GGA-PBEsol predicts that simple cubic Si has a lattice constant a of 2.512 Å, a density of 2.941 g/cm³, a mean distance to the nearest neighbour of 2.512 Å and a shortest distance from Si to another atom of 2.512 Å. Experiment gives Si (amorphous) a density of 2.32 g/cm³ (300 K). GGA-PBEsol gives ZrTiN2 (Cmmm) (+0.5% biaxial strain in the (010) plane) a volume of 10.7 Å³/atom. GGA-PBEsol gives a 2D sheet of S₅TeW₃ (ε_biax = +0.75% in plane) a mean distance to the nearest neighbour of 2.434 Å, a height between the outermost atoms of 3.536 Å, a shortest distance from W to its first shell of neighbours of 2.392 Å and a longest distance from W to its first shell of neighbours of 2.709 Å. DFT-LDA gives WC-type NNb a density of 8.557 g/cm³, a mean distance to the nearest neighbour of 2.196 Å, a lattice constant a of 2.910 Å, a lattice constant c of 2.829 Å and a shortest distance from Nb to another atom of 2.196 Å. When it is measured, a = 2.95 Å (WC type, Nb-rich limit of homogeneity range). When NNb (fcc, Fm-3m) is measured, the density is 8.4 g/cm³ (298 K). PET-OMAD-S (machine-learned potential) gives AgCu2Sn (Pmn21) (+0.5% biaxial strain in the (001) plane) an energy relative to the unstrained cell of 0.300 meV/atom and a mean in-plane stress, positive in tension of 0.684 GPa. EAM (force field) predicts that Co₂Fe₃Ni₇ (Pmmm) (biaxial ε∥ = -1%, (001) plane) has a volume of 11.1 Å³/atom. GGA-PBE predicts that cubic GeTe (Fm3̄m) has a volume of 27.4 Å³/atom. Experimentally, it has a volume of 27.16 Å³/atom (diffraction). DFT-LDA gives In₂MnO₆Ti (P6̄m2) a largest spin moment on one atom of 3.118 μB.